DFT results

formula & symmetry & system & experimental value & method & calculated direct band gap [eV] \\
\hline
Nb2O5 & Cmmm & - & Nb2O5 (orthorhombic, Pbam): band gap = 3.5 eV & HSE06@PBE & 4.050 \\
Ba2ZrPbO6 & Fm-3m & +1.5% biaxial strain parallel to (111), zero out-of-plane strain & - & PBE0@PBE & 4.362 \\
Zr2N2ClBr & Pmm2 & +1.6% biaxial strain in the (001) plane, other dimensions held & - & HSE06@PBE & 2.975 \\
Sr2SiCO6 & R32 & +1% biaxial strain in the (0001) plane & - & HSE06@PBE & 5.185 \\
Y2InAlN4 & P3m1 & - & - & PBE0 & 2.805 \\
SnGe3O8 & Immm & uniaxially strained by +1.6% along [010], zero transverse strain & - & PBE+D3(BJ) & 0.811 \\
SnGe3Se2Te2 & Pm & - & - & PBE0@PBE & 1.412 \\
InGaAlAs3 & P3m1 & - & - & rSCAN & 0.465 \\
AlAs & - & +1.5% biaxial strain parallel to (001) & unstrained AlAs (F-43m): smallest direct gap = 3.0 eV (300 K) & PBEsol+D3 & 1.793 \\
AlGa3N4 & P-43m & - & AlGa3N4 (alloy, P63mc): band gap = 3.95 eV (film, 106 nm, 300 K, spectroscopic ellipsometry) & GW (G₀W₀@PBE) & 3.446 \\
AlGaN2 & R-3m & - & - & B3LYP & 4.528 \\
MgCd2SnO4 & Amm2 & - & - & SCAN & 1.051 \\
SrIBr & P4/nmm & under an applied pressure of 1.5 GPa & SrIBr (Pnma) at ambient pressure: optical gap = 5.7 eV (78 K) & GW (G₀W₀@PBE) & 4.904 \\
LaPbAlSnO6 & F-43m & - & - & HSE03 & 4.787 \\
zinc-blende AlP & F-43m & under an applied pressure of 1.5 GPa & AlP (zincblende, F-43m) at ambient pressure: smallest direct gap = 3.63 eV (at zone centre, extrapolated to 0 K) & HSE06@PBE & 4.321 \\
HfMoO5 & C2 & under an applied pressure of 8 GPa & - & PBE0@PBE & 4.518 \\